First-principles data

Compound & Symmetry & Case & Theory & Remark & Calculated band-gap energy [eV] & measured \\
\hline
orthorhombic ordered Zn0.25Hg0.75Se & Amm2 & - & N12 & - & 0.00 & - \\
orthorhombic ordered Ge1.5Si1.5C & Pmm2 & at 6 GPa & HSE06 & doubtful & 0.33 & - \\
tetragonal SnHgK2Se4 & I-42m & +1.5% isotropic strain within the (001) plane & HSE06 & - & 2.44 & unstrained SnHgK2Se4 (tetragonal): band gap 2.01 eV \\
rhombohedral tungsten disulfide & - & uniaxial [11-20] strain of +2.4% & DSH & - & 1.57 & unstrained WS2 (3R, R3m): optical gap 2.07 eV \\
hexagonal Al3Ga2RuSc3 & P-62m & - & PBEsol+DMFT & - & 0.00 & - \\
orthorhombic CdCaBaSe3 & Cmcm & lattice parameters set to BaCaCdS3 values & TASK & - & 3.08 & - \\
wurtzite BeTe & P63mc & - & DD-r²SCANH & - & 3.23 & BeTe (F-43m): band gap 2.8 eV (indirect) \\
Sr2PtPd & Fm-3m & - & HSE06 & - & 0.00 & - \\
tetragonal ZnPt2Y3 & P4/mmm & - & r²SCAN+rVV10 & - & 0.00 & - \\
monoclinic SnGaZn4Y6 & C2/m & - & PBEsol & - & 0.00 & - \\
orthorhombic ordered Ga0.25Al0.75P0.75As0.25 & Pmm2 & - & HSE06 & - & 2.08 & - \\
tetragonal InAlCdS4 & I-4 & - & PBEsol & - & 1.54 & InAlCdS4 (hexagonal): band gap 3.2 eV \\
monoclinic HfK2F4BrCl & Cm & at 6 GPa & rev-vdW-DF2 & - & 4.94 & - \\
L12 InPt3 & - & +0.8% isotropic strain within the (111) plane & HISS & - & 0.00 & unstrained InPt3 (Cu3Au type, Pm-3m): band gap 0 eV (a metal, no gap) \\
orthorhombic Sn3PbSe4 & Cmmm & - & Hartree-Fock & - & 3.91 & - \\
cubic HgRb2Se & Fm-3m & lattice parameters set to Cs2HgSe values & vdW-DF & - & 1.86 & - \\
SbRhF6 & R-3 & - & SCAN+rVV10 & - & 1.94 & - \\
spinel magnesium orthosilicate & - & uniaxial [111] strain of +3% & DD-RSH-CAM & - & 8.81 & unstrained Mg2SiO4 (forsterite, Pnma): band gap 8.7 eV (300 K, normal-incidence specular reflectance) \\
Mg2NiPd3Al2 & I4mm & - & HSE06 & - & 0.00 & - \\
orthorhombic AuLuOS & Cmme & - & AM05 & - & 0.29 & - \\
C54-titanium disilicide & - & - & SCAN+rVV10 & - & 0.00 & band gap 0 eV (a metal, no gap) \\
rhombohedral ErCsS2 & R-3m & - & r²SCAN & - & 1.30 & - \\
Pb2Sn2SeS2Te & Cm & - & HSE06 & - & 0.55 & - \\
zinc-blende cadmium sulfide & F-43m & uniaxial [111] strain of +0.75% & QSGW & - & 2.62 & unstrained CdS (cubic, F-43m): band gap 2.48 eV \\
tetragonal TiCu2Ag2Te4 & I-42m & -0.75% isotropic strain within the (001) plane & HSE06 & - & 1.64 & - \\
orthorhombic MoLuN3 & Ama2 & - & HSE06 & - & 2.03 & - \\
CuAu-type copper gallium diselenide & - & - & GW (G0W0 from HSE06) & - & 0.96 & CuGaSe2 (chalcopyrite, I-42d): band gap 1.7 eV (direct) \\
trigonal Bi2CeAg3 & P-3m1 & - & PBEsol+SOC & - & 0.00 & - \\
tetragonal Al3PAs2 & I-4m2 & (110) in-plane biaxial strain of +1.6%, no out-of-plane cell relaxation & HSE06 & - & 2.08 & - \\
tetragonal NiRh4 & I4/m & - & AM05 & - & 0.00 & - \\
TiRh2 & Cmmm & -0.5% biaxial strain in the (001) plane & r²SCAN & - & 0.00 & - \\
cubic Cs2AgBiBr6 (cesium silver bismuth bromide) & Fm-3m & +1.5% isotropic strain within the (001) plane & M11 & - & 6.73 & Cs2AgBiBr6 (double perovskite, Fm-3m): band gap 2.19 eV (earlier high-pressure experiment) \\